Computed values

ordered Mg₀.₅Cd₀.₅Se₀.₅S₀.₅ (P3m1); r2SCAN+rVV10; volume 25 Å³/atom
ScPtIn (P-62m); DFT-r2SCAN; volume 19 Å³/atom
AgGaOS (P2₁/c); DFT-HSE06; volume 19 Å³/atom
AlSiTe₃ (P-31m); optB88-vdW; volume 30 Å³/atom
layered LiCoO₂; r2SCAN+U; volume 8 Å³/atom; vs expt.: volume 8.06 Å³/atom (diffraction)
ZrMoO5 (Pnma); r2SCANh; volume 16 Å³/atom
scheelite-type BaWO₄; r2SCANh; volume 17 Å³/atom
Sr₆GaN₅ (P6₃/mcm); r2SCAN+rVV10; volume 21 Å³/atom; vs expt.: volume 20.85 Å³/atom (173 K, diffraction)